Computed values

Formula; Symmetry; Case; Theory; Remark; Result; measured
VNbO4 (vanadium niobium oxide); Pc, no. 7; -1.6% biaxial strain in the (001) plane; DFT (PBEsol); -; "lattice parameter along the a axis 5.446 Å; cell length b 4.624 Å; cell parameter along the c axis 5.600 Å; theoretical density 5.406 g/cm3; average nearest-neighbor distance 1.926 Å; d_min(Nb–first shell) 1.918 Å"; -
intermetallic ZrNbNi2; Pm, no. 6; -2.4% uniaxial strain along [010]; DFT (PBEsol); -; "near-Fermi-level density of states (DOS, window half-width ≈ 0.2 eV) 1.102 states/eV per atom; mean Fermi speed 1.999 10⁵ m/s; energy relative to the unstrained structure 3.359 meV per atom; uniaxial normal stress (compression negative) -2.790 GPa"; -
MgAs2O6; P42/mnm, no. 136; -; MACE-MPA-0 (machine-learned potential); -; mean atomic volume 9.9 Å³ per atom; -
ScNaF4 (scandium sodium fluoride); R-3m, no. 166; +1.6% uniaxial strain along [0001]; PET-MAD-S 1.6 (machine-learned potential); -; mean atomic volume 12.2 Å³ per atom; unstrained ScNaF4 (P31): volume = 12.50 Å³/atom (293 K, diffraction)
HfNb3N4; Pmm2; -1.5% biaxial strain in the (010) plane; DFT (PBEsol); -; mean atomic volume 10.4 Å³ per atom; -
CaMn2PAs; I4mm, no. 107; -; DFT (LDA); -; magnetization M 0.57 μB per atom; -
YInAlSb3 (yttrium indium aluminum antimonide); I4mm, no. 107; -; DFT (PBE); -; mean atomic volume 28.1 Å³ per atom; -
AlYLu2O6 (aluminum yttrium lutetium oxide); R32, no. 155; -; DFT (PBE); doubtful: it includes the strain energy of another functional's geometry; ΔE_f -3.13 eV per atom; -
hexagonal close-packed titanium; -; -; vdW-DF-cx; -; "near-Fermi-level density of states (DOS, window half-width ≈ 0.2 eV) 1.104 states/eV per atom; mean Fermi speed 2.748 10⁵ m/s"; -
Zr10AlGaSb6 (zirconium aluminum gallium antimonide); P-31m, no. 162; -; DFT (r2SCAN); -; near-Fermi-level density of states (DOS, window half-width ≈ 0.4 eV) 0.448 states/eV per atom; -
GdYN2 (gadolinium yttrium nitride); P-6m2, no. 187; at 15 GPa; revPBE; -; magnetization M 1.75 μB per atom; -
AgMn3F10 (silver manganese fluoride); Fddd, no. 70; -; DFT (r2SCAN); -; maximum atom-resolved spin moment 3.850 Bohr magnetons; -